Simulation summary

compound	space group	case	theory	result	measured
tetragonal AgAu2InSb2	P-4m2, tetragonal	-	GGA-PBEsol	density of states within about 0.2 eV of the Fermi level 0.338 states/eV per atom; Drude plasma energy (mean over directions) 4.641 eV; Drude plasma energy (in the basal plane) 4.543 eV; Drude plasma energy (along c) 4.831 eV; resistivity times mean free path, ρλ (mean over directions) 17.53 10⁻¹⁶ Ω m²; resistivity times mean free path, ρλ (in the basal plane) 17.66 10⁻¹⁶ Ω m²	-
RhAl3	Cmcm	-	BEEF-vdW	density of states within about 0.2 eV of the Fermi level 0.383 states/eV per atom	-
RuB	I41md	-	DFT-LDA	density of states within about 0.2 eV of the Fermi level 0.628 states/eV per atom; mean Fermi velocity 3.204 10⁵ m/s; Drude plasma energy (mean over directions) 4.752 eV; Drude plasma energy (in the basal plane) 5.148 eV; Drude plasma energy (along c) 3.840 eV; resistivity times mean free path, ρλ (mean over directions) 9.419 10⁻¹⁶ Ω m²	-
trigonal HfNb2RuN4	P3m1, trigonal	-	MS0	density of states within about 0.2 eV of the Fermi level 0.278 states/eV per atom	-
tetragonal ScZrRuCo	P4mm, tetragonal	under biaxial strain of -2.4% in the (100) plane	WC	density of states within about 0.2 eV of the Fermi level 0.450 states/eV per atom; mean Fermi velocity 3.486 10⁵ m/s	-
bcc elemental tantalum	-	under biaxial strain of -0.5% in the (111) plane	r2SCAN meta-GGA	density of states within about 0.2 eV of the Fermi level 1.275 states/eV per atom; mean Fermi velocity 6.148 10⁵ m/s; Drude plasma energy (mean over directions) 8.878 eV; Drude plasma energy (in the basal plane) 8.879 eV; Drude plasma energy (along c) 8.875 eV; resistivity times mean free path, ρλ (mean over directions) 4.320 10⁻¹⁶ Ω m²	unstrained Ta (Im-3m): plasma energy = 6.2 eV, plasma energy = 7.2 eV (295 K, Drude fit)
CuSi2	P4/mmm	-	WC	density of states within about 0.2 eV of the Fermi level 0.314 states/eV per atom; mean Fermi velocity 11.90 10⁵ m/s	-
cubic MnRhPtAl	F-43m, cubic	at the lattice parameters of MnCoPtAl	GGA-PBEsol	density of states within about 0.2 eV of the Fermi level 0.485 states/eV per atom; mean Fermi velocity 4.371 10⁵ m/s; spin polarisation near the Fermi level -20.15 %; largest spin moment on one atom 3.613 μB	-
CoMn	Pm-3m	-	r²SCAN-L	density of states within about 0.2 eV of the Fermi level 0.793 states/eV per atom; mean Fermi velocity 3.288 10⁵ m/s; spin polarisation near the Fermi level 88.53 %; largest spin moment on one atom 2.983 μB	-
rhombohedral Zr2B	R3m, rhombohedral	-	HSE06 hybrid DFT	density of states within about 0.2 eV of the Fermi level 0.430 states/eV per atom	-
cubic MgPdCuGa	F-43m, cubic	at the lattice parameters of MgPdCuSi	DFT-LDA	density of states within about 0.2 eV of the Fermi level 0.283 states/eV per atom; mean Fermi velocity 11.18 10⁵ m/s	-
rhombohedral CuGeSbTe	R3m, rhombohedral	+2.4% [0001]/[11-20] shear strain	HSE06 hybrid DFT	density of states within about 0.2 eV of the Fermi level 0.094 states/eV per atom; energy relative to the unstrained cell 1.175 meV/atom; shear stress 0.576 GPa	-
rhombohedral ZrCoGe2Si2	R3m, rhombohedral	-	HSE06 hybrid DFT	density of states within about 0.2 eV of the Fermi level 0.211 states/eV per atom	-
tetragonal AgAl4	I4/mmm, tetragonal	-	WC	density of states within about 0.2 eV of the Fermi level 0.332 states/eV per atom	-
cubic ScPt2In	Fm-3m, cubic	-	HISS	density of states within about 0.2 eV of the Fermi level 0.315 states/eV per atom; mean Fermi velocity 10.23 10⁵ m/s	-
CuAu-type NbIr	-	under uniaxial strain of -1.5% in the [100] direction, other dimensions fixed	DFT-LDA	density of states within about 0.2 eV of the Fermi level 0.792 states/eV per atom; mean Fermi velocity 6.420 10⁵ m/s; energy relative to the unstrained cell 5.569 meV/atom; uniaxial stress, positive in tension -7.945 GPa	-
cubic AgLa	Pm-3m, cubic	-	DFT-LDA	density of states within about 0.2 eV of the Fermi level 1.064 states/eV per atom; mean Fermi velocity 4.753 10⁵ m/s	-
tetragonal Pd2AgSn	P4/mmm, tetragonal	at the lattice parameters of Au2AgSn	DFT-LDA	density of states within about 0.2 eV of the Fermi level 0.413 states/eV per atom	-
Ti2WZn	Fm-3m	-	r²SCAN+SOC	density of states within about 0.2 eV of the Fermi level 0.883 states/eV per atom; mean Fermi velocity 3.015 10⁵ m/s	-
orthorhombic YRhPt	Imma, orthorhombic	at the lattice parameters of LaRhPt	r²SCAN+SOC	density of states within about 0.2 eV of the Fermi level 0.838 states/eV per atom	-
tetragonal PtPdNi2Si2	P4mm, tetragonal	ε_[001] = -1.6%, uniaxial	LAK	density of states within about 0.2 eV of the Fermi level 0.154 states/eV per atom; energy relative to the unstrained cell 2.345 meV/atom; uniaxial stress, positive in tension -4.076 GPa	-
tetragonal Ca2AuPd	P4/mmm, tetragonal	-	rev-vdW-DF2	density of states within about 0.2 eV of the Fermi level 0.445 states/eV per atom; mean Fermi velocity 6.720 10⁵ m/s	-
rhombohedral InAl3N3As	R3m, rhombohedral	under biaxial strain of +1.5% in the (0001) plane	HSE12s+SOC	density of states within about 0.2 eV of the Fermi level 0.075 states/eV per atom; mean in-plane stress, positive in tension 3.944 GPa	-
cubic LiAl2	Fm-3m, cubic	-	vdW-DF	density of states within about 0.2 eV of the Fermi level 0.418 states/eV per atom; mean Fermi velocity 10.59 10⁵ m/s	-
orthorhombic NiGe	Pnma	-3% uniaxial strain along [010]	GGA-PBEsol	density of states within about 0.2 eV of the Fermi level 0.311 states/eV per atom; uniaxial stress, positive in tension -1.992 GPa	-
orthorhombic W2TaNbC4	Pmmm, orthorhombic	-	BEEF-vdW	density of states within about 0.2 eV of the Fermi level 0.426 states/eV per atom	-
hexagonal LaRh2Zn3	P6/mmm, hexagonal	ε_[1-100] = +1%, uniaxial	r2SCAN meta-GGA	density of states within about 0.2 eV of the Fermi level 0.477 states/eV per atom; energy relative to the unstrained cell 0.373 meV/atom; uniaxial stress, positive in tension 0.747 GPa	-
cubic Sr3InO	Pm-3m, cubic	under biaxial strain of -1% in the (001) plane	rev-vdW-DF2	density of states within about 0.2 eV of the Fermi level 0.953 states/eV per atom; energy relative to the unstrained cell 0.832 meV/atom; mean in-plane stress, positive in tension -0.500 GPa	-
YScSe2	P4/mmm	-	GGA-PBEsol	density of states within about 0.2 eV of the Fermi level 0.558 states/eV per atom; mean Fermi velocity 6.745 10⁵ m/s; shear modulus (Hill average) 37.61 GPa; Young's modulus (Hill average) 98.74 GPa; elastic constant C11 138.6 GPa; elastic constant C12 103.9 GPa	-
tetragonal RuNi2Ge3	P4/mmm, tetragonal	-	GGA-PBEsol	density of states within about 0.2 eV of the Fermi level 0.316 states/eV per atom; shear modulus (Hill average) 39.74 GPa; Young's modulus (Hill average) 111.1 GPa; elastic constant C11 268.4 GPa; elastic constant C12 154.3 GPa; elastic constant C13 136.5 GPa	-
tetragonal NbMoN	P4/nmm, tetragonal	under biaxial strain of -2% in the (001) plane	HSE06 hybrid DFT	density of states within about 0.2 eV of the Fermi level 0.208 states/eV per atom; energy relative to the unstrained cell 22.26 meV/atom; mean in-plane stress, positive in tension -15.26 GPa	-
tetragonal Ru2CuAl	I4/mmm, tetragonal	at the lattice parameters of Pt2CuAl	r²SCAN+rVV10	density of states within about 0.2 eV of the Fermi level 1.427 states/eV per atom; mean Fermi velocity 3.110 10⁵ m/s	-